Calculated properties

With PBEsol, we obtain for Ba8SrCa3N4Bi4 (I4/mmm) a ΔE_mix vs. P4/mmm Ba₂SrNBi and P4/mmm Ba₂CaNBi of 0.612 meV/atom.
Calculations on a (001) thin film of Pt₂Cu (≈11-Å-thick layer) with vdW-DF3-opt1 yield an E_vac − EF of 5.96 eV.
With vdW-DF3-opt1, we obtain for the (100) face of Hg₂Zn₃S₄Se (I4̄m2, #119) (7.9 Å thick film) an electron affinity (EA) of 4.66 eV.
Calculations on Ca₂Cu₃ZnGe₄ (P4̄m2, #115) with HISS yield a density of electronic states g(E) within roughly 0.4 eV on either side of the Fermi level of 0.259 states/eV per atom.
Calculations on the neutral V_Ge defect (site 4 of 8) in Sn₃Ge₄ (Cm, #8) (42 atoms per supercell) with HSE06 yield a theoretical HOMO-LUMO energy gap ΔEHL of 0.000 eV.
With HSE06, we obtain for ordered SrMg₀.₅Zn₀.₅ (R3m, #160) a density of electronic states g(E) within roughly 0.4 eV on either side of the Fermi level of 0.791 states/eV per atom.
With r2SCAN, we obtain for FeMn₆Pd (Pmm2, #25) (remark: doubtful) a theoretical Eg of 0.00 eV.
With HSE06, we obtain for Y₂Pt₂Sn (P4/mbm, #127) a theoretical Eg of 0.00 eV.
Experiment gives ZrV2 (Fd-3m) a volume of 17.15 Å³/atom (diffraction). Calculations on ZrV2 (P63/mmc) with r2SCAN yield a mean atomic volume of 16.4 A^3/atom.
Calculations on the (100) face of HfSi₂C₃ (Imm2, #44) (8.0 Å thick film) with HISS yield a theoretical Eg of 1.83 eV.
Calculations on CaHfIrGa (F4̄3m, #216) with r2SCAN yield a directional harmonic mean hole mass ⟨1/mh*⟩⁻¹ of 0.511 m0, a G_VRH of 57.16 GPa, a Young's modulus (Voigt–Reuss–Hill average) of 150.1 GPa, an elastic constant C11 of 189.9 GPa, an elastic constant C12 of 105.7 GPa and an elastic constant C44 of 70.15 GPa.
With LAK, we obtain for Cs₂Rb₂KNaAs₂ (P3m1, #156) a theoretical Eg of 0.45 eV.
With PBEsol, we obtain for PuOF (P4/nmm, #129) (remark: doubtful) a density of electronic states g(E) within roughly 0.2 eV on either side of the Fermi level of 1.645 states/eV per atom and a spin polarization near the Fermi level of 100 %.
Calculations on an isolated sheet of SbVS₄ (P2/m, #10) (2 layers thick) with r2SCAN+D3(BJ) yield an energy of cleavage of 0.34 J/m^2.
With SevenNet-l3i5 (machine-learned potential), we obtain for the Mo_Mn defect in Heusler MnFe₂Al (Fm3̄m, #225) (sublattice concentration 1/8) (remark: not the ground state) a substitution energy of -0.22 eV.
With r2SCAN, we obtain for the Mn_Rh defect in InRhF₆ (R3̄, #148) (sublattice concentration 1/4) a substitution energy of -3.80 eV.